First-principles data

Formula, Space group, System, observed, Method, Remark, Result
BaCa3S4, Cmmm, +1.5% shear strain between [001] and [100], -, PBEsol, without LO-TO splitting, top zone-centre optical mode 274 cm-1
TiAuIn2, P4/mmm, -3.6% uniaxial strain along [001], -, HSE06, -, theoretical bandgap energy 0.0 eV
AlSb, P63/mmc, +1% biaxial strain in the (0001) plane, -, HSEsol, doubtful, strain energy 1.905 meV atom⁻¹
Ca2BiTaO6, R-3, -, -, r2SCAN+D3(BJ)-ATM, -, heat of formation -2.8 eV per atom
MoNi2, P6/mmm, -, -, r2SCAN, -, K_0 256 GPa
Rb4ClBr3, Pm-3m, -2.4% uniaxial strain along [110], -, PET-MAD-S 1.6+D3(BJ) (machine-learned potential), -, lowest zone-center optical phonon frequency (negative if imaginary) 30.65 cm-1
K2PtF6, Fm-3m, -, -, r2SCAN, doubtful, hole effective mass (harmonic mean over directions) 4.799 mₑ
RaPbSO6, P312, -, -, r2SCAN+rVV10, -, heat of formation -1.5 eV per atom
Ba2PbGeO6, P21, -, -, PBEsol, -, lowest zone-center optical phonon frequency (negative if imaginary) 37.27 cm-1; average ε_∞ 3.924; orientationally averaged refractive index in the long-wavelength limit 1.981
β-gallia, -, -, "volume 10.44 Å³/atom (273 K, diffraction)", WC, -, average volume per atom 11 Å3/atom
BaPt2As, I-42d, -1% uniaxial strain along [110], -, r2SCAN, -, strain energy 0.298 meV atom⁻¹; uniaxial tensile stress (negative in compression) -0.344 GPa
K2NiF2Br2, C2/m, -, -, MACE-MPA-0 (machine-learned potential), -, K_0 20 GPa
RbCl2F, P4/mmm, "+1% uniaxial strain along [100], other dimensions held", -, BEEF-vdW, -, strain energy 0.121 meV atom⁻¹; uniaxial tensile stress (negative in compression) 0.276 GPa
LiTiRhGe, F-43m, -, -, PBEsol, -, electron band mass 0.78 mₑ
InGa2AlP4, P-42m, -0.5% biaxial strain in the (001) plane, -, MS2, -, strain energy 0.488 meV atom⁻¹; average in-plane stress (tensile positive) -0.648 GPa
BaRhAsO6, P312, -, -, r2SCAN, -, heat of formation -1.6 eV per atom